Simulation summary

Crystal & Space group & System & Functional & Remark & Result & expt. \\
\hline
trigonal Al$_3$PAs$_2$(11-20) surface & P3m1 & 4.0 Å film & DFT (PBE) & - & electron affinity (EA) 3.71 eV & - \\
monoclinic NbWS$_4$ & Pm & isolated sheet, 2 layers & DFT-LDA & - & electron work function 6.22 eV & - \\
monoclinic Ni$_3$Pt$_5$GeSi$_3$ & Pm & - & DFT (PBEsol) & - & computed band gap 0.00 eV & - \\
orthorhombic arsenic & Cmce & - & rev-vdW-DF2 & - & DOS within ~0.2 eV of E$_F$ 0.070 states/eV per atom & - \\
tetragonal Mg$_2$TeSe & P-4m2 & iodine replacing tellurium (ITe), 1 in 8 & DFT (PBE) & - & computed widest gap in the density of states around E$_F$ 1.784 eV; computed HOMO-LUMO gap 0.000 eV & - \\
tetragonal Ti$_2$ZrCN$_2$ & I4mm & sulfur replacing nitrogen (SN) (next to 2 Ti and 4 Zr), 1 in 10 & DFT-LDA & doubtful: it includes the strain energy of another functional's geometry & substitution energy 3.51 eV & - \\
rock salt titanium monocarbide(001) surface & Fm-3m & 8.6 Å film & r2SCAN meta-GGA & - & electron work function 4.45 eV & work function = 3.8 eV ((001) face, experiment quoted from Oshima et al.) \\
Li2Si & R-3m & Zn substituting for Li (11-fold site), 1 in 16 & DFT (PBEsol) & - & substitution energy 0.35 eV & - \\
tetragonal Na$_3$Cl$_2$Br & I4/mmm & - & PBE0@PBE & - & computed band gap 6.70 eV & - \\
trigonal InGa$_3$Te$_2$Se$_2$ & P3m1 & lead replacing gallium (PbGa) (next to 1 Ga and 3 Te), 1 in 12 & DFT-LDA & doubtful: the moment doesn't fit the electron count, so bands are partly filled on this k-mesh & net magnetic moment of the simulation cell (spin only) 0.520 Bohr magnetons; max. atomic spin moment m$_s$ 0.083 Bohr magnetons & - \\
monoclinic Sb$_4$Se$_2$STe$_3$ & Cm & - & PET-OMat-S (machine-learned potential) & - & largest normal-mode wavenumber at the simulation cell's Brillouin-zone center 222.4 cm-1 & - \\
rhombohedral In$_3$Al$_2$AsSb$_4$ & R3m & - & PBE+D3(BJ) & - & computed band gap 0.00 eV & - \\
monoclinic PtPdF$_8$(100) surface & C2 & 13.5 Å film & DFT (PBE) & - & surface formation energy 0.41 J m-2 & - \\
tetragonal NaLiIn$_2$Te$_4$ & I422 & - & PET-MAD-S 1.6 (machine-learned potential) & - & mean atomic volume 30.6 A^3/atom & - \\
monoclinic SnGeSb$_4$Te$_8$ & Cm & isolated sheet, 1 layer & PBE+D3(BJ) & doubtful & electron affinity (EA) 4.71 eV & - \\
orthorhombic AuCu$_2$Sn & Amm2 & neutral missing gold atom (VAu), 32-atom cell, from the pure elements & BLYP & doubtful: it includes the strain energy of another functional's geometry & ΔE$_f$ -0.51 eV & - \\